Computed values

formula & symmetry & method & result & measured \\
\hline
HfMnGe (hafnium manganese germanide) & I4/mmm & r2SCAN & net moment 0.00 μB per atom & - \\
Ti$_{10}$GeSb$_{6}$ & P$\bar{3}$1m & r2SCAN & electrons per atom (filled shells, Ti 3d) 3.1; band centre from the Fermi level (filled shells, Ti 3d) -1.75 eV; electrons per atom (filled shells, Ge 4s) 1.4; band centre from the Fermi level (filled shells, Ge 4s) -9.11 eV; electrons per atom (filled shells, Ge 4p) 3.1; band centre from the Fermi level (filled shells, Ge 4p) -3.08 eV & - \\
Ba4Cu6F19 & I23 & r2SCAN+U & site moments (Cu) 0.68 μB & - \\
MnTaS4 & C2/m & r2SCAN+rVV10 & interband ε2 (0.5 eV) 17; interband ε2 (0.75 eV) 10; interband ε2 (1 eV) 7.5; interband ε2 (1.25 eV) 4.1; interband ε2 (1.5 eV) 6.6; interband ε2 (2 eV) 9.5 & - \\
intermetallic Mg$_{3}$RhGa$_{2}$ & Immm & r2SCAN & elastic constant (C44) 22.6 GPa; elastic constant (C55) 58.3 GPa; elastic constant (C66) 47.7 GPa & - \\
CrGeSe$_{3}$ & R$\bar{3}$ & r2SCAN+rVV10 & elastic constant (C11) 131 GPa; elastic constant (C12) 31.9 GPa; elastic constant (C13) 13.2 GPa; elastic constant (C33) 35.0 GPa; elastic constant (C44) 9.5 GPa; elastic constant (C14) -0.2 GPa & - \\
HfTi2Ni2Pd2As4 & Pm & r2SCAN & plasma frequency 0.88 eV; rms Fermi velocity 1.86 ×10⁵ m/s; resistivity times mean free path 132 ×10⁻¹⁶ Ω m²; lowest plasma frequency 0.60 eV; highest plasma frequency 1.04 eV; resistivity times mean free path along best axis 95.4 ×10⁻¹⁶ Ω m² & - \\
intermetallic TaW & Cmme & r2SCAN & unscreened plasma energy of free electrons 7.14 eV; least unscreened plasma energy over polarisations 6.66 eV; plasmonic quality −ε1/ε2 at 633 nm 0.11; sunlight absorbed by an opaque piece 36 %; daylight through a 10 nm film 21 %; width of hyperbolic range 0.00 eV & - \\
Tl$_{3}$RhO$_{3}$ (thallium rhodium oxide) & P2$_{1}$/m & r2SCAN+rVV10 & states at the Fermi level per eV per atom of its element (Tl 6s) 0.011; states at the Fermi level per eV per atom of its element (Tl 6p) 0.029; states at the Fermi level per eV per atom of its element (Rh 4d) 0.13; states at the Fermi level per eV per atom of its element (O 2p) 0.029 & - \\
Gd$_{4}$Al$_{4}$O$_{11}$ (gadolinium aluminum oxide) & P1 & HSE06 & computed least direct gap 2.65 eV & - \\
CaCuMgF$_{6}$ (calcium copper magnesium fluoride) & P$\bar{3}$1c & r2SCAN & nearest neighbours (Mg–F) 1.98 Å; nearest neighbours (Cu–F) 2.02 Å; nearest neighbours (Ca–F) 2.28 Å & - \\
ZrO$_{2}$ (zirconium oxide) & Pbca & HSE06 & computed least direct gap 5.44 eV; computed band gap with spin-orbit coupling 5.44 eV & ZrO2 (monoclinic, P21/c): smallest direct gap = 5.3 eV (electron energy loss spectroscopy); ZrO2 (phase not stated): band gap = 5.8 eV (gate oxide) \\
Ba6In2Sn & Immm & r2SCAN & nearest neighbours (In–In) 2.98 Å; nearest neighbours (Ba–In) 3.57 Å; nearest neighbours (Ba–Sn) 3.71 Å & - \\
intermetallic Ca$_{3}$Pt$_{4}$Ga$_{4}$ & I$\bar{4}$3m & r2SCAN & nearest neighbours (Pt–Ga) 2.37 Å; nearest neighbours (Ca–Ga) 3.15 Å & - \\
RaHgBr$_{4}$ (radium mercury bromide) & I4$_{1}$/amd & r2SCAN+rVV10 & energy of formation -1.43 eV per atom & - \\
CoCrS$_{2}$ (cobalt chromium sulfide) & P$\bar{4}$m2 & r2SCAN+rVV10 & bulk modulus 35 GPa & - \\